compound; symmetry; system; functional; remark; result; expt.
Hf2Ba3O7; I4/mmm, No. 139; -; Boltzmann equation in r2SCAN; -; "relative coherence contribution to the lattice thermal conductivity at room temperature (BTE, r2SCAN) 9.00 %; lattice thermal conductivity anisotropy ratio κ_max/κ_min at room temperature (BTE, r2SCAN) 1.90; lattice thermal conductivity along the least conductive direction at room temperature (r2SCAN) 2.70 W m⁻¹ K⁻¹; average frequency-normalised phonon linewidth at room temperature (Boltzmann transport, r2SCAN) 2.79 %; isotropic average of the lattice thermal conductivity tensor at room temperature (Boltzmann transport, r2SCAN meta-GGA) 4.31 W m⁻¹ K⁻¹"; -
gamma-Sr2GeSe4; -; -; r2SCAN; -; incompressibility 31 GPa; -
Zr3ScN; Pm-3m, No. 221; -; r2SCAN; -; incompressibility 128 GPa; -
ZnCa2AsN; P21/m, No. 11; -; HSE06+D3; -; heat of formation -1.02 eV atom⁻¹; -
Li2SnSe3; Cc; -; r2SCAN+rVV10, an upper bound; -; "stabilisation energy of the polar phase relative to the non-polar reference 24.2 meV/atom; polarization switching barrier 65.9 meV/atom"; -
Ti8C5; R-3m; -; phonons alone in r2SCAN, at 300 K; -; mean free path of conduction electrons at room temperature with the r2SCAN meta-GGA 9.5 nm; -
Al3S4; Fd-3m, No. 227; -; r2SCAN; -; "mass density 2.76 g cm⁻³; formation energy with respect to competing phases 129 meV/atom; energy of cohesion 4.28 eV atom⁻¹; DOS(EF) 0.22 per eV per atom"; -
magnesiochromite (Cr2MgO4); -; (3 1 0) slab; r2SCAN; may be polar; surface energy per unit area 2.04 J/m^2; -
RuMn4V5; P4/mmm, No. 123; -; r2SCAN; -; calculated bandgap energy 0.00 eV; -
Nb7Mo2; Immm; (011) surface; r2SCAN; -; surface energy per unit area 2.66 J/m^2; -
ilmenite BiNaO3; -; -; HSE06+D3; -; cell volume per atom 13.7 A^3/atom; volume 14.31 Å³/atom (diffraction)
GaTa4Si; P4/mcc, No. 124; (1 1 2) slab; r2SCAN; -; work function 4.10 eV; -